DFT results

Crystal  Symmetry  Case  measured  Functional  Share of the heat-carrying phonons' scattering that is by four-phonon collisions at 300 K by the Boltzmann equation in a learned potential [%]  Free path beyond which half of the heat is carried at 300 K by the Boltzmann equation in a learned potential [nm]  Lattice thermal conductivity along a at 300 K by the Boltzmann equation in a learned potential [W/(m K)]  Lattice thermal conductivity along b at 300 K by the Boltzmann equation in a learned potential [W/(m K)]  Lattice thermal conductivity along c at 300 K by the Boltzmann equation in a learned potential [W/(m K)]
MgZn2Se3  Cc  temperature: 300  MgZn2Se3 (alloy, P63mc): thermal conductivity 2.287 W/(m K) (295 K, photopyroelectric calorimetry)  Boltzmann equation in PET-MAD, on a structure that the potential relaxed and DFT didn't  14.0  171.7  13.16  11.18  13.80